MACE-MPA-0 (machine-learned potential) gives half-Heusler ZrPdSn ((111)-plane biaxial strain: +1.5%) a volume of 22.1 Å^3/atom. In experiments on unstrained ZrPdSn (F-43m), the volume is 21.05 Å³/atom (diffraction).
LDA gives Ge₃HfTi₂O₉ [Cmmm] (2 GPa) a volume of 11.9 Å^3/atom.
r2SCAN predicts that antifluorite dilithium oxide ((111)-plane biaxial strain: -0.8%) has a volume of 8.1 Å^3/atom. In the lab, unstrained Li2O (Fm-3m) shows a volume of 8.22 Å³/atom (diffraction).
PBE predicts that Hf₂Zr₂NbN₅ [R3m] ((0001)-plane biaxial strain: -3%) has a volume of 11.3 Å^3/atom.
PBEsol gives Sn2CSi5 [Cmm2] a volume of 20.2 Å^3/atom.
MACE-MPA-0 (machine-learned potential) predicts that EuSrSeTe [R3m] has a volume of 33.1 Å^3/atom.
r2SCAN+rVV10 predicts that h-boron nitride has a volume of 8.8 Å^3/atom. In the lab, it shows a volume of 9.04 Å³/atom (diffraction).
r2SCAN predicts that Nb₂CN [C2/m] (under uniaxial strain of +4.5% in the [100] direction) has a volume of 11.3 Å^3/atom.